DFT results

HSEsol run on C3H3BrN2O3 (space group P21/m), -0.5% biaxial strain in the (100) plane finished: calculated band gap = 4.27 eV
DSH run on rhombohedral ZnAl4As4S (space group R3m) finished: calculated band gap = 2.31 eV
vdW-DF3-opt1 run on orthorhombic ScBiO4 (space group Cmmm) (remark: doubtful: the gap is so narrow that the bands may be crossed or inverted) finished: calculated smallest direct gap = 0.125 eV
PBEsol+D3(BJ) run on tetragonal LiCd2GaS4 (space group I-4), +1.5% biaxial strain parallel to (001) finished: hole mass (harmonic mean over directions) = 0.528 m_e
PBEsol run on TiS2, sheet, +3% biaxial strain in its plane finished: ionization energy = 5.91 eV
PBEsol run on TaWTi3C5 (space group R3m), on the lattice of ZrWTi3C5 finished: density of states within about 0.2 eV of the Fermi level = 0.320 states/eV per atom
r2SCAN run on La3LuSc2O9 (space group P3m1), -1% biaxial strain in the (0001) plane finished: mean electron mass = 1.78 m_e
PET-OMat-S (machine-learned potential) run on monoclinic Ta2Pd4Au3 (space group C2/m) finished: shear modulus (Hill average) = 70.62 GPa, Young's modulus (Hill average) = 188.3 GPa, Poisson's ratio (Hill average) = 0.333, longitudinal speed of sound in a polycrystal = 4.257 km/s, transverse speed of sound in a polycrystal = 2.129 km/s, elastic Debye temperature = 280.3 K
r2SCAN run on orthorhombic CaAsP (space group Pna2_1) finished: energy of formation = -0.74 eV/atom
HSE06 run on tetragonal CaMn2P2 (space group I4/mmm), magnetic moments reversed on every other (110) plane finished: density of states within about 0.4 eV of the Fermi level = 0.257 states/eV per atom, largest spin moment on one atom = 3.245 μB; vs experiment: CaMn2P2 (P-3m1): ordered moment = 4.2 μB (for Mn, give or take 0.5, at a low temperature, by neutron diffraction, on a single crystal)
PBEsol run on orthorhombic Ti5TaRu6 (space group Cmmm) finished: calculated band gap = 0.00 eV
GW (G0W0@PBEsol) run on trigonal In5Ga3Se7S (space group P3m1), +2.4% biaxial strain in (0001), no Poisson relaxation (remark: doubtful: a single step from semilocal orbitals may not be sound here) finished: calculated band gap = 0.80 eV
MS1 run on orthorhombic Na2HgSnS2Te2 (space group Fmm2), +1.5% [001] uniaxial strain finished: calculated band gap = 0.24 eV
PBEsol run on orthorhombic ScNbO4 (space group Cmmm) finished: lattice constant a = 6.647 Å, lattice constant b = 6.833 Å, lattice constant c = 3.110 Å, density = 4.745 g/cm³, mean distance to the nearest neighbour = 1.992 Å, shortest distance from O to its first shell of neighbours = 1.950 Å
r2SCAN run on monoclinic Bi2WO6 (space group C2/m), -3% biaxial strain parallel to (100) finished: lattice constant a = 16.71 Å, lattice constant b = 3.704 Å, lattice constant c = 8.006 Å, density = 9.526 g/cm³, mean distance to the nearest neighbour = 2.038 Å, shortest distance from Bi to its first shell of neighbours = 2.276 Å; vs experiment: unstrained Bi2WO6 (Pca21): density = 9.5 g/cm³
v2-sregTM run on rhombohedral Mg2RhCuO6 (space group R3), +3% [11-20] uniaxial strain (remark: doubtful: the average over energy may be far from the value at the Fermi level itself, and can even change the other way) finished: density of states within about 0.2 eV of the Fermi level = 0.594 states/eV per atom
HSE06 run on tetragonal AlCrRh4Ga2 (space group P4/mmm), under an applied pressure of 6 GPa finished: calculated band gap = 0.00 eV
rVV10 run on C14H12O8S4 (space group P-1), at 4.5 GPa finished: mean electron mass = 3.63 m_e
PBEsol run on V2MoSi2 (space group P4/mbm), on the lattice of Ta2MoSi2 finished: bulk modulus = 120 GPa
rSCAN run on hexagonal Co3Cu (space group P-6m2), +1.6% biaxial strain in (0001), no Poisson relaxation finished: net moment = 1.32 μB/atom
PBEsol run on hexagonal SrNiSe3 (space group P6_3mc) finished: volume = 22.2 Å³/atom
PET-MAD-S 1.6 (machine-learned potential) run on monoclinic HfNb3Si2Ge2 (space group Pm) finished: lowest optical phonon at the zone centre (negative if imaginary) = 109.9 cm⁻¹
PBEsol run on hexagonal ZnS (space group P6_3mc), under an applied pressure of 5 GPa finished: volume = 18.2 Å³/atom; vs experiment: ZnS (10-layer polytype, P63mc) at ambient pressure: volume = 19.76 Å³/atom (diffraction)
PBEsol run on trigonal In5GaP3Sb3 (space group P3m1), -1.2% [0001] uniaxial strain finished: energy relative to the unstrained cell = 1.170 meV/atom, uniaxial stress, positive in tension = -1.073 GPa